First-principles data

Task: estimate the r²SCAN result for gamma-TiAl (space group No. 123).
Answer: bulk modulus B0 122 GPa
As measured, TiAl (γ, P4/mmm) has a bulk modulus of 110 GPa (298 K).

Task: estimate the MACE-MPA-0 (machine-learned potential) result for MgSiO3 (space group No. 161).
Answer: bulk modulus B0 216 GPa
In experiments on MgSiO3 (perovskite, Pnma), the bulk modulus is 247 GPa.

Q: What does rVV10 give for HfSSe (space group No. 8)?
A: The bulk modulus B0 is 37 GPa.

Q: What does PET-OMat-S (machine-learned potential) give for RbAu (space group No. 221) (keeping the CsAu lattice)?
A: The bulk modulus B0 is 6 GPa.

Task: estimate the PET-OMAD-S (machine-learned potential) result for RhAg3Sn4 (space group No. 10).
Answer: bulk modulus B0 79 GPa

Task: estimate the PET-OMat-S (machine-learned potential) result for ordered EuS0.5Te0.5 (space group No. 166).
Answer: bulk modulus B0 42 GPa

Q: What does MACE-MPA-0 (machine-learned potential) give for Sc2PbZrO6 (space group No. 31)?
A: The bulk modulus B0 is 146 GPa.

Task: estimate the SevenNet-l3i5 (machine-learned potential) result for ordered Hf1.5Zr0.5N (space group No. 9).
Answer: bulk modulus B0 176 GPa

Task: estimate the AM05 result for Mg (space group No. 225).
Answer: bulk modulus B0 38 GPa
When Mg (P63/mmc) is measured, the bulk modulus is 34 GPa (polycrystal, 298 K, approximate).

Q: What does MACE-MPA-0 (machine-learned potential) give for PtCo2Ni (space group P4/mmm)?
A: The bulk modulus B0 is 215 GPa.

Q: What does MACE-MPA-0 (machine-learned potential) give for Fe2Co3Ni3 (space group No. 99)?
A: The bulk modulus B0 is 178 GPa.

Task: estimate the SevenNet-l3i5 (machine-learned potential) result for Ru2Cu3 (space group No. 166).
Answer: bulk modulus B0 174 GPa

Q: What does PBE+D3(BJ) give for GeSe2 (space group No. 164)?
A: The bulk modulus B0 is 36 GPa.

Task: estimate the MACE-MPA-0 (machine-learned potential) result for HfTa2Nb2N5 (space group I4mm).
Answer: bulk modulus B0 335 GPa

Task: estimate the PBEsol result for MgCdZn2O4 (space group P3m1).
Answer: bulk modulus B0 125 GPa

Task: estimate the PBEsol result for BaLi2Se2 (space group No. 139).
Answer: bulk modulus B0 41 GPa

Q: What does PET-OMat-S+D3(BJ) (machine-learned potential) give for t-ZrO2?
A: The bulk modulus B0 is 180 GPa.
In the lab, ZrO2 (P21/c) shows a bulk modulus of 159 GPa (powder, 298 K, synchrotron X-ray diffraction under hydrostatic pressure).

Task: estimate the PET-OMAD-S+D3(BJ) (machine-learned potential) result for GaAlN2 (space group P-4m2).
Answer: bulk modulus B0 195 GPa

Task: estimate the PET-OMat-S (machine-learned potential) result for TaCo (space group No. 221) (remark: not the ground state).
Answer: bulk modulus B0 195 GPa

Q: What does PBE+D3(BJ) give for SbInSe2Te (space group No. 160)?
A: The bulk modulus B0 is 36 GPa.

Task: estimate the PET-OMat-S (machine-learned potential) result for TaIr3 (space group No. 221) (keeping the FeIr3 lattice).
Answer: bulk modulus B0 464 GPa

Task: estimate the PET-OMat-S (machine-learned potential) result for B6N5P (space group No. 146).
Answer: bulk modulus B0 301 GPa

Task: estimate the SevenNet-l3i5+D3(BJ) (machine-learned potential) result for La5ScO9 (space group R3).
Answer: bulk modulus B0 88 GPa

Task: estimate the r²SCAN result for Li (space group No. 229) (initial space group I-43d).
Answer: bulk modulus B0 13 GPa
Experimentally, Li (Im-3m) has a bulk modulus of 12 GPa (bcc).